First-principles data

Q: What does r²SCAN give for tetragonal CaMnRhP2 (I-4m2, tetragonal) (ε_[100] = -0.5%, uniaxial)?
A: The volume is 15.4 Å³ per atom.

Q: What does PET-OMat-S (machine-learned potential) give for ScTiMn4 (F-43m) (-3% biaxial strain in the (111) plane)?
A: The volume is 13.0 Å³ per atom.

Task: estimate the r²SCAN result for tetragonal Sr2SeH2 (I4/mmm, tetragonal) (+2.25% [110]/[001] shear strain).
Answer: static dielectric constant 12.3

Q: What does PET-OMat-S (machine-learned potential) give for InBi (P4/nmm) (+2.25% shear strain between [100] and [001])?
A: The lowest optical phonon at the zone centre (negative if imaginary) is 30.96 cm⁻¹.

Q: What does r²SCAN give for In3GaN4 (P-4m2) (remark: without LO-TO splitting)?
A: The highest zone-center phonon frequency is 623 cm⁻¹.

Task: estimate the PET-OMat-S (machine-learned potential) result for NaAgZnS2 (P3m1) (remark: doubtful: the cell is unstable against strain in DFT).
Answer: elastic constant C44 7.37 GPa, Poisson's ratio (Hill average) 0.358, longitudinal speed of sound in a polycrystal 3.236 km/s, transverse speed of sound in a polycrystal 1.523 km/s and elastic Debye temperature 185.6 K

Q: What does HSE give for In3CuCl4 (I-42m)?
A: The volume is 36.7 Å³ per atom.

Q: What does GFN1-xTB (tight binding) give for tetragonal Pb3GeSe4 (P4/mmm, tetragonal) (using the Pb3SnSe4 cell parameters)?
A: The lowest optical phonon at the zone centre (negative if imaginary) is -222.2 cm⁻¹.

Q: What does HSE give for WRuCu2 (I-4m2)?
A: The volume is 13.1 Å³ per atom.

Task: estimate the GGA-PBEsol result for trigonal BaLuO6I (P312, trigonal) ((0001)-plane biaxial strain: +2%).
Answer: energy relative to the unstrained cell 8.452 meV/atom and mean in-plane stress, positive in tension 4.119 GPa

Q: What does GGA-PBEsol give for cubic BeCd3S4 (P-43m, cubic)?
A: The highest zone-centre vibration of the computed cell is 475.1 cm⁻¹ and the energy of mixing from CdS and BeS in the F-43m structure is 44.21 meV/atom.

Q: What does r²SCAN give for monoclinic Lu2BiAsO8 (C2, monoclinic)?
A: The shortest distance from As to its first shell of neighbours is 1.706 Å and the longest distance from As to its first shell of neighbours is 1.720 Å.

Task: estimate the GGA-PBEsol result for tetragonal CaRhNiSi2 (I-4m2, tetragonal) (ε_[110] = -1.2%, uniaxial).
Answer: lowest optical phonon at the zone centre (negative if imaginary) 176.6 cm⁻¹

Q: What does PET-OMAD-S (machine-learned potential) give for hexagonal La2Cu2GeSn (P-6m2, hexagonal)?
A: The shear modulus (Hill average) is 30.59 GPa, the Young's modulus (Hill average) is 80.00 GPa, the Poisson's ratio (Hill average) is 0.308, the longitudinal speed of sound in a polycrystal is 3.873 km/s, the transverse speed of sound in a polycrystal is 2.041 km/s and the elastic Debye temperature is 240.8 K.

Q: What does GGA-PBEsol give for tetragonal YPd5Ga (P4/mmm, tetragonal) (using the YPd5Si cell parameters)?
A: The resistivity at 300 K is 9.8 μΩ cm.

Q: What does r²SCAN+rVV10 give for hexagonal ScMnPb (P63/mmc, hexagonal)?
A: The formation energy is -0.28 eV per atom.

Task: estimate the LDA (VWN) result for tetragonal BeMgZn2Te4 (P-42m, tetragonal).
Answer: calculated smallest direct gap 1.511 eV

Q: What does DFT-LDA give for monoclinic Sc2SeS2 (Pm, monoclinic) (remark: doubtful: it includes the strain energy of another functional's geometry)?
A: The formation energy is -1.91 eV per atom.

Task: estimate the optB88-vdW result for 2H-tungsten disulfide (ε_[1-100] = -1%, uniaxial).
Answer: calculated smallest direct gap 1.843 eV
In experiments on unstrained WS2 (P63/mmc), the smallest direct gap is 1.98 eV (300 K, A exciton transition energy, exciton binding not added).

Task: estimate the MACE-MPA-0 (machine-learned potential) result for orthorhombic V5Ge (Cmmm, orthorhombic) (pressurized to 10 GPa).
Answer: volume 12.7 Å³ per atom

Q: What does r²SCAN+D3(BJ) give for monoclinic K2CdGeS4 (C2, monoclinic)?
A: The hole mass (harmonic mean over directions) is 1.023 m_e.

Task: estimate the HSE result for MgLaNi2Bi2 (P-3m1).
Answer: density of states within about 0.2 eV of the Fermi level 0.401 states/eV per atom, shear modulus (Hill average) 31.44 GPa, Young's modulus (Hill average) 83.58 GPa, elastic constant C11 138.2 GPa, elastic constant C12 75.20 GPa and elastic constant C13 51.43 GPa

Q: What does r²SCAN give for orthorhombic TiTaGe2 (Pmmm, orthorhombic)?
A: The density of states within about 0.2 eV of the Fermi level is 0.678 states/eV per atom and the mean Fermi velocity is 4.120 10⁵ m/s.

Task: estimate the DFT-LDA result for tetragonal TiZnBi (I4/mmm, tetragonal) (+3.6% [110]/[001] shear strain).
Answer: calculated band gap 0.00 eV

Task: estimate the BEEF-vdW result for Cs2CaH2F2 (I4/mmm) (at 1 GPa).
Answer: lowest optical phonon at the zone centre (negative if imaginary) 50.28 cm⁻¹

Q: What does r²SCAN+D3(BJ) give for trigonal RbScGeCl6 (P312, trigonal)?
A: The calculated band gap is 3.41 eV.

Task: estimate the rSCAN result for orthorhombic ordered WSi0.5Ge0.5 (Cmmm, orthorhombic).
Answer: volume 14.9 Å³ per atom

Q: What does HSE give for rhombohedral lanthanum ferrite (remark: doubtful)?
A: The calculated band gap is 1.93 eV.

Q: What does rev-vdW-DF2 give for rhombohedral magnesium telluride (R-3m, rhombohedral) ((0001)-plane biaxial strain: +1%) (remark: without LO-TO splitting)?
A: The highest zone-center phonon frequency is 242 cm⁻¹.

Task: estimate the r²SCAN result for Ruddlesden-Popper barium orthostannate (+1.6% (001) biaxial strain, out-of-plane dimension fixed).
Answer: lowest optical phonon at the zone centre (negative if imaginary) 83.11 cm⁻¹, mean electronic relative permittivity 3.993, long-wavelength refractive index (mean over directions) 1.998 and birefringence (extraordinary less ordinary index) 0.021

Task: estimate the GGA-PBEsol result for LaOBr (P4/nmm).
Answer: volume 20.7 Å³ per atom
As measured, it has a volume of 21.31 Å³/atom (diffraction).

Task: estimate the GGA-PBEsol result for tetragonal Zr2Zn (I4/mmm, tetragonal).
Answer: lowest optical phonon at the zone centre (negative if imaginary) 149.1 cm⁻¹